Simulation summary

formula; space group; case; expt.; functional; remark; result
Hf2Sb; I4/mmm; Si substituting for Sb, 1 in 16; -; MACE-MPA-0 (machine-learned potential); -; energy of substitution 0.1 eV
Pb6Se5Te; P-3m1; (10-10) slab, film thickness 11.3 Å; -; HSEsol; -; ionization potential (IP) 5.2 eV
Au4AlP10; R3m; -; -; rMS-RPBEl; -; DOS within ~0.4 eV of E_F 0.207 states/eV per atom
BaLaNO; Pmc21; neutral barium-site vacancy (V_Ba), cell size N_atoms = 32; -; HSE06 hybrid DFT; -; "calculated widest DOS gap near the Fermi level E_F 1.135 eV; calculated energy gap between occupied and unoccupied states 1.135 eV; net spin magnetic moment per cell 2 μ_B; largest on-site spin moment 0.763 μ_B"
orthorhombic LaGaO3; Pnma; Se substituting for Ga, 1 in 8; undoped LaGaO3 (Pnma): band gap = 4.4 eV; HSE06 hybrid DFT; -; "calculated widest DOS gap near the Fermi level E_F 1.845 eV; calculated energy gap between occupied and unoccupied states 1.845 eV; net spin magnetic moment per cell 1 μ_B; largest on-site spin moment 0.344 μ_B"
Pt3O4; Pm-3n; -; -; HSE03; -; calculated electronic band gap 0.0 eV
IrPt2; P-3m1; (10-10) surface, 16.7 Å film; -; r2SCAN meta-GGA; -; "average nearest-neighbor distance 2.686 angstrom; separation of the film's two opposite outermost atomic planes 15.79 angstrom; shortest interatomic contact 2.617 angstrom"
LiBr; -; (11-20)-oriented film, around 8 angstroms thick, outermost bromine swapped out for iodine; -; HSE06 hybrid DFT; -; calculated min. direct gap 5.679 eV
In5Al2N3As4; R3m; -; -; DFT (PBEsol); -; formation energy from the elements 0.0 eV atom⁻¹
KCrO2; C2/m; tin-on-chromium substitution (Sn_Cr), substitution level 1/8; -; PBEsol+DMFT; -; "maximum PM-phase persistent d-shell moment 2.954 μ_B; largest instantaneous d-shell magnetic moment 3.085 μ_B"
Hf2Zr2S7Se; P3m1; Br substituting for S (site 1 of 7), 1 in 28; -; DFT-LDA; doubtful: it includes the strain energy of another functional's geometry; energy of substitution -0.2 eV
CuInSn2; P4/mmm; (110) surface, 11.3 Å film; -; HSEsol; -; DOS within ~0.2 eV of E_F 0.400 states/eV per atom